First-principles data

With DFT (r2SCAN), we obtain for orthorhombic SrF2 an average volume per atom of 15 Å^3/atom. Experiment gives SrF2 (Fm-3m) a volume of 16.26 Å³/atom (diffraction).

Calculations on CsCrTe2 [R-3m] with DFT (r2SCAN) yield an average volume per atom of 33 Å^3/atom.

With r2SCAN+rVV10, we obtain for In2HSe3I [Cm] an average volume per atom of 29 Å^3/atom.

With r2SCAN+rVV10, we obtain for TlPbBr3 [Cmcm] an average volume per atom of 34 Å^3/atom.

Calculations on Ge2C [P42/ncm] with DFT (r2SCAN) yield an average volume per atom of 16 Å^3/atom.

Calculations on ZnGaON [P3m1] with r2SCAN+rVV10 yield an average volume per atom of 11 Å^3/atom.

Calculations on YSn2 [Cmmm] with DFT (r2SCAN) yield an average volume per atom of 26 Å^3/atom.

Calculations on LiAl(SeO3)2 [P3] with DFT (r2SCAN) yield an average volume per atom of 12 Å^3/atom.

Calculations on Li2MgSn2 [I4/mmm] with DFT-PBE yield an average volume per atom of 21 Å^3/atom.

With r2SCAN+rVV10, we obtain for Ag2ZnGeS4 [Pmn21] an average volume per atom of 21 Å^3/atom.

With hybrid DFT (HSE06), we obtain for Al2Si2O7 [P-31m] an average volume per atom of 11 Å^3/atom.

With rev-vdW-DF2, we obtain for NaBBr4 [Cmcm] an average volume per atom of 29 Å^3/atom.